MoW2SiC4 [P3m1, no. 156], ε_biax = -1% in the (0001) plane / r2SCAN / lattice parameter a: 3.085 Å / unit-cell parameter c: 23.16 Å / density: 9.390 g/cm^3 / average nearest-neighbour interatomic distance: 1.961 Å / shortest Si–X distance (X in the first shell): 1.870 Å / longest Si bond length in the first coordination shell: 1.937 Å
CdGeAs2 [Amm2, no. 38] / SG4 (remark: doubtful: it includes the strain energy of another functional's geometry) / formation energy: 0.1 eV/atom [experiment: CdGeAs2 (I-42d): formation enthalpy -64.8 kJ/mol]
CS2 [P4_2/mnm, no. 136], at a pressure of 0.5 GPa / HISS / calculated Eg (direct): 3.991 eV
UBa2Na2O2S4 [P-1, no. 2], uniaxial strain ε = +1.2% along [001] / HSE06 / average volume per atom: 24 Å³ per atom [experiment: unstrained UBa2Na2O2S4 (P-1): volume 22.92 Å³/atom (100 K, diffraction)]
CuSr2O3 [Immm, no. 71], ε_biax = -1.5% in the (100) plane / SevenNet-0 (machine-learned potential) / strain energy: 5.069 meV per atom / average in-plane stress (σxx + σyy)/2 (tensile > 0): -3.717 GPa
Nb3TaN4 [C2/c, no. 15] / PBEsol / formation energy: -1.3 eV/atom
NbTiPbBaO6 [I4/mmm, no. 139], at a pressure of 3 GPa / PET-OMat-S (machine-learned potential) / average volume per atom: 13 Å³ per atom
Au2CoMg3 [P4/mmm, no. 123] / PBEsol / softest optical mode frequency at q = 0 (negative if unstable): 60.99 cm⁻¹
TiSiP [P4/nmm, no. 129], uniaxial strain ε = +1.5% along [110] / PBEsol / average DOS within approximately ±0.2 eV of the Fermi level: 0.362 states/eV per atom / strain energy: 3.237 meV per atom / uniaxial tensile stress (negative in compression): 4.845 GPa
B1 ZnO, under uniaxial strain of +1.5% in the [001] direction, other dimensions fixed / mBJ / calculated electronic band gap: 2.7 eV [experiment: unstrained ZnO (phase not stated): band gap 3.44 eV (direct, extrapolated to 0 K)]
NiCoRu6Mo4 [Cm, no. 8], uniaxial strain ε = +0.75% along [001] / r2SCAN+rVV10 / average DOS within approximately ±0.4 eV of the Fermi level: 0.991 states/eV per atom
AlGa4B3As8 [Pmm2, no. 25] / PBEsol / formation energy: -0.1 eV/atom
Ba5Sb2OTe [P4/mmm, no. 123] / r2SCAN / hole effective mass (harmonic mean over directions): 0.282 m₀
AlPtLi2 [F-43m, no. 216] / r2SCAN / incompressibility: 90 GPa
InFeF6 [R-3m, no. 166] / optPBE-vdW (remark: not the ground state) / average DOS within approximately ±0.2 eV of the Fermi level: 0.137 states/eV per atom / spin polarization around the Fermi energy: 90.69 % / largest local magnetic moment (spin contribution): 4.072 μ_B
AuCsSe2 [P4/mbm, no. 127], at a pressure of 1 GPa / HSE06 / volumetric strain: -4.794 %
FePd4Au [Pmmm], spins up-down-up-down / PBEsol / magnetic moment per atom: 0.0 Bohr magnetons per atom
MoTiW2Se8 [Pmm2, no. 25] / r2SCAN+rVV10 / average nearest-neighbour interatomic distance: 2.533 Å / lattice parameter a: 3.335 Å / lattice constant b: 12.98 Å / unit-cell parameter c: 5.825 Å / ⟨dNN⟩ (Se site, 3-fold coordination): 2.541 Å
C8H8O2Te2 [P-1, no. 2], at a pressure of 6 GPa / LDA / average DOS within approximately ±0.4 eV of the Fermi level: 0.084 states/eV per atom
WRu2Ni3Al4 [P4mm] / r2SCAN / lattice parameter a: 2.930 Å / unit-cell parameter c: 14.79 Å / density: 8.761 g/cm^3 / average nearest-neighbour interatomic distance: 2.521 Å / shortest Ni–X distance (X in the first shell): 2.469 Å / longest Ni bond length in the first coordination shell: 2.930 Å
RuCoPt2Al6 [P3m1] / HSE06 / softest optical mode frequency at q = 0 (negative if unstable): 69.94 cm⁻¹
TiW2S2Se4 [P3m1, no. 156], uniaxial strain ε = -3.6% along [11-20] / r2SCAN+D3(BJ) / average DOS within approximately ±0.2 eV of the Fermi level: 0.203 states/eV per atom / strain energy: 15.91 meV per atom / uniaxial tensile stress (negative in compression): -7.067 GPa
FrKLaAgCl6 [F-43m] / PBEsol / hole effective mass (harmonic mean over directions): 0.824 m₀ / median energy of optical transitions: 8.219 eV
MgHgTe2 [C2/c] / LDA / hole effective mass (harmonic mean over directions): 0.359 m₀